Calculated properties

| compound | symmetry | case | experimental value | method | remark | result |
|---|---|---|---|---|---|---|
| Se8 Ti3 Zr1 | No. 21 | - | - | DFT-PBE | - | density of states within about 0.4 eV of the Fermi energy 0.401 states/eV per atom |
| Hf2ZrNbO8 | Pmm2 | +2% uniaxial strain along [100] | - | DFT-PBEsol | doubtful | density of states within about 0.4 eV of the Fermi energy 0.255 states/eV per atom |
| cubic perovskite BaFeO3 | - | without spin polarization | - | DFT (LDA) | doubtful | density of states within about 0.4 eV of the Fermi energy 1.161 states/eV per atom |
| Hf1 Nb2 O8 Ti1 | No. 6 | pressure: 8 GPa | - | AM05 | - | density of states within about 0.4 eV of the Fermi energy 0.429 states/eV per atom |
| Fe2 Mn1 Ni12 Pd1 | No. 166 | - | - | DFT-PBE | - | density of states within about 0.4 eV of the Fermi energy 1.030 states/eV per atom; spin polarisation of the electronic states near the Fermi level -42.19 %; maximum spin magnetic moment on a single atom 2.998 μ_B |
| O6 Re1 W1 | No. 51 | +3% axial strain in the [100] direction | - | DFT (r2SCAN) | - | density of states within about 0.4 eV of the Fermi energy 0.134 states/eV per atom |
| spinel Co2TiO4 | Fd-3m | - | Co2TiO4 (alloy, Fd-3m): ordered moment = 2.11 μB (for Co, 1.6 K, neutron powder diffraction) | WC | - | density of states within about 0.4 eV of the Fermi energy 0.678 states/eV per atom; maximum spin magnetic moment on a single atom 2.516 μ_B |
| Cu8 Ni1 Sb3 | No. 119 | +1% axial strain in the [001] direction | - | DFT-PBEsol | - | density of states within about 0.4 eV of the Fermi energy 0.375 states/eV per atom; strain-induced change in total energy 0.363 meV/atom; uniaxial stress (tension positive) 1.115 GPa |
| CoP3 skutterudite | - | - | - | DFT (LDA) | doubtful | density of states within about 0.4 eV of the Fermi energy 0.056 states/eV per atom |
| spinel CuRh2Se4 | - | +0.5% (110) biaxial strain | - | DFT-PBE | doubtful: the average over energy may be far from the value at the Fermi level itself, and can even change the other way | density of states within about 0.4 eV of the Fermi energy 0.445 states/eV per atom |
| O5 Ru1 W1 | No. 129 | - | - | DFT-PBEsol | - | density of states within about 0.4 eV of the Fermi energy 0.354 states/eV per atom; spin polarisation of the electronic states near the Fermi level -10.14 %; maximum spin magnetic moment on a single atom 0.080 μ_B; total energy with respect to the I4mm-ordered phase -61.16 meV/atom |
| Ge1 Ni8 Si3 | No. 44 | pressure: 8 GPa | - | DFT-PBEsol | - | density of states within about 0.4 eV of the Fermi energy 0.489 states/eV per atom |